Computed values

## Zn2SeTe [P3m1], (11-20) surface, 4.1 Å film
HSE06 results
ionisation energy: 6.35 eV

## triclinic Al2AsSb [P1, No. 1]
PBE results
lattice constant a: 4.228 Å
b-axis length: 7.327 Å
lattice parameter c: 11.18 Å

## rhombohedral TiGePTe2 [R3m, No. 160], 2D sheet, 1L
LDA results
remark: doubtful
workfunction: 5.12 eV

## orthorhombic SiSe2 [Ibam, No. 72]
LDA results
remark: doubtful: it includes the strain energy of another functional's geometry
formation energy from the elements: -0.36 eV per atom
experimental value: formation enthalpy = -180 kJ/mol (298 K, thermochemical tables)

## tetragonal TaTiSr2O6 [P4/mmm, No. 123], Sn_Ti, substitution level 1/4
r2SCAN results
lattice constant a: 4.002 Å
lattice parameter c: 8.012 Å
average of the 6 shortest interatomic distances from the doping site: 2.032 Å
change in average atomic volume: 1.432 %

## TlGaTe2 [I4/mcm], (101) surface, 10.5 Å film
PBEsol results
average distance from each atom to its closest neighbor: 2.755 Å
film thickness t from the outermost nuclear positions: 8.910 Å
shortest interatomic distance: 2.482 Å

## TeSe [C2], (100) surface, 22.3 Å film
MS2 results
conduction band minimum below the vacuum level: 4.81 eV

## SnSi4Ge5 [Cm]
rev-vdW-DF2 results
mean density of states in a window of roughly ±0.4 eV centred on EF: 0.071 states/eV per atom

## SnSi3C4 [Cm]
SCAN results
mean density of states in a window of roughly ±0.4 eV centred on EF: 0.221 states/eV per atom

## orthorhombic NiCo3Si8 [Cmmm, No. 65]
PBEsol results
mean density of states in a window of roughly ±0.4 eV centred on EF: 0.265 states/eV per atom

## W2SSe2Te [P3m1], neutral Se vacancy (site 1 of 2), 24-atom cell, from the pure elements
rev-vdW-DF2 results
defect formation energy: 2.98 eV

## WC-type NbN [P-6m2], (11-20) surface, 4.4 Å film
PBE results
E_surf: 2.88 J/m^2

## rhombohedral AlScY2N4 [R-3m, No. 166], C_N (next to 3 Al and 3 Y), substitution level 1/16
BLYP results
remark: doubtful: it includes the strain energy of another functional's geometry
substitution energy: 3.56 eV

## SrMg4Ti [P-6m2], neutral Sr vacancy, 36-atom cell, from the pure elements
LDA results
defect formation energy: 1.91 eV

## monoclinic Al5GaN3P3 [Cm, No. 8], Ge_Al (site 1 of 5), substitution level 1/15
PET-OMAD-S (machine-learned potential) results
substitution energy: 2.48 eV

## rhombohedral In2SeS [R3m, No. 160], 2D sheet, 3 layers thick
PBE+D3 results
remark: doubtful
ionisation energy: 5.95 eV

## monoclinic Al6P2As3Sb [Cm, No. 8], (010)-oriented surface, thickness t = 12.1 Å
HSE06@PBE results
calculated direct band gap: 2.166 eV

## monoclinic Ge4Si [C2/m, No. 12], (100)-oriented surface, H-passivated thin film, t = 5.8 Å
PBE results
calculated bandgap: 1.60 eV
experimental value: bulk Ge0.8Si0.2 (diamond, random alloy, Fd-3m): band gap = 0.85 eV (300 K)

## trigonal CSi3 [P3m1, No. 156], (11-20)-oriented surface, thickness t = 6.7 Å
Tersoff (force field) results
E_surf: 0.91 J/m^2

## monoclinic PdPtTe2Se2 [Pm, No. 6], Te_Pd^0, 24-atom simulation cell
PBE results
average displacement of first-nearest-neighbor atoms away from the defect site: 0.241 Å
maximum host-atom displacement: 0.299 Å

## rhombohedral Zr2Hf2N3 [R3m, No. 160], W_Hf (6-fold site), substitution level 1/8
PBE results
substitution energy: 3.59 eV

## tetragonal PdIrGe [P4/nmm, No. 129]
SevenNet-l3i5 (machine-learned potential) results
volume per atom: 16.2 A^3/atom

## ω-Ti, (0001)-oriented surface, thickness t = 6.5 Å
PET-MAD-S 1.6 (machine-learned potential) results
E_surf: 2.22 J/m^2
experimental value: Ti (phase not stated): mean surface energy = 1.69 J/m² (at melting point)

## rhombohedral NbLiO3 [R3c, No. 161], (11-20)-oriented surface, thickness t = 7.8 Å
HSE06@PBE results
calculated direct band gap: 4.918 eV
experimental value: bulk NbLiO3 (R3c): smallest direct gap = 4.0 eV (single crystal, 298 K, direct transition)